Calculations on Al3 Ga1 P4 (space group P4̄3m, #215) with DFT (PBE) yield a crystal density of 2.731 g/cm^3, a ⟨d_NN⟩ of 2.383 Å, a length of lattice vector a of 5.506 Å and a mean distance between the aluminum site and the 4 closest atoms of 2.382 Å.
With DFT (PBEsol), we obtain for perovskite NaSbO3 (space group Pnma) (started as Pna21) a V/N of 11.5 A^3/atom. When it is measured, the volume is 11.21 Å³/atom (diffraction).
Calculations on Pd (palladium) (space group Fm3̄m, #225) with DFT (PBE) yield a ⟨d_NN⟩ of 2.788 Å, a length of lattice vector a of 3.943 Å and a mean distance between the palladium site and the 12 closest atoms of 2.788 Å. Measurements on it find a = 3.88 Å.
With MACE-MPA-0 (machine-learned potential), we obtain for LuNbO₄ (lutetium niobate) (space group P2₁, #4) a V/N of 12.0 A^3/atom.
With DFT (PBEsol), we obtain for Ru1 Si1 Zr1 (space group P6̄2m, #189) (at 6 GPa) a V/N of 15.1 A^3/atom. Experimentally, Ru1 Si1 Zr1 (P-62m) at ambient pressure has a volume of 15.78 Å³/atom (diffraction).
Calculations on Ga1 N2 Sc1 (space group P4/mmm, #123) (-2.4% uniaxial strain along [100], other dimensions held) with r2SCAN meta-GGA yield a strain energy of 9.071 meV atom⁻¹ and an applied uniaxial stress (σ > 0 for tension) of -11.48 GPa.
Calculations on ZnS (zinc sulphide) (space group P3m1, #156) (-2.4% uniaxial strain along [0001]) with DFT (PBEsol) yield a direction-averaged hole mass m_h (harmonic mean) of 0.373 m_0, a strain energy of 4.503 meV atom⁻¹ and an applied uniaxial stress (σ > 0 for tension) of -2.948 GPa. Experimentally, unstrained ZnS (wurtzite, P63mc) has a hole mass of 0.6 m_e.
With DFT (PBE), we obtain for antifluorite sodium oxide (+1.2% uniaxial strain along [111]) (remark: without LO-TO splitting) a highest-frequency Γ mode without LO–TO splitting of 271 cm^-1.
Calculations on alpha-lithium aluminum oxide (at 3 GPa) with DFT (PBE) yield a V/N of 8.1 A^3/atom. Experiment gives LiAlO2 (P41212) at ambient pressure a volume of 10.43 Å³/atom (345 K, diffraction).
Calculations on C4 Si3 Zr1 (space group R3m, #160) with GFN1-xTB (tight binding) (remark: without LO-TO splitting) yield a highest-frequency Γ mode without LO–TO splitting of 824 cm^-1.
Calculations on Lu1 O7 Sc1 Si2 (space group C2, #5) with DFT (PBE) yield a crystal density of 4.748 g/cm^3, a ⟨d_NN⟩ of 1.738 Å, a length of lattice vector a of 6.693 Å, a unit-cell parameter b of 8.746 Å, a lattice parameter c of 4.744 Å and a conventional-cell β of 102.2 deg.
With r2SCAN meta-GGA, we obtain for Ge1 Pd1 Pt1 Si1 (space group Pm, #6) (on the lattice of NiPtGeSi) an electronic density of states at the Fermi level N(E_F) of 0.215 states/eV per atom.
Calculations on cubic HfO2 (space group Fm-3m) (at 6 GPa) with DFT (PBE) yield an average ε_∞ of 5.290, a n_∞ (orientational average) of 2.300 and a birefringence Δn (n_e − n_o) of 0.000. In the lab, HfO2 (phase not stated) at ambient pressure shows an electronic permittivity of 4 (from refractive index squared) and a refractive index of 1.95 (infrared).
Calculations on hexagonal cadmium telluride (+1% biaxial strain in the (0001) plane, other dimensions held) with DFT-LDA yield a computed band gap of 0.49 eV. In the lab, CdTe (P63mc) shows a band gap of 1.47 eV (film, UV-Vis absorption).
With r2SCAN+D3(BJ), we obtain for trigonal tellurium (+0.75% biaxial strain in the (0001) plane) a strain energy of 0.001 meV atom⁻¹ and an average of the two in-plane principal stresses (tension taken as positive) of 0.188 GPa.
Calculations on AuBe5-type ZrNi₅ (space group F4̄3m, #216) (-2.4% biaxial strain in the (111) plane) with WC yield a magnetization M of 0.04 Bohr magnetons per atom.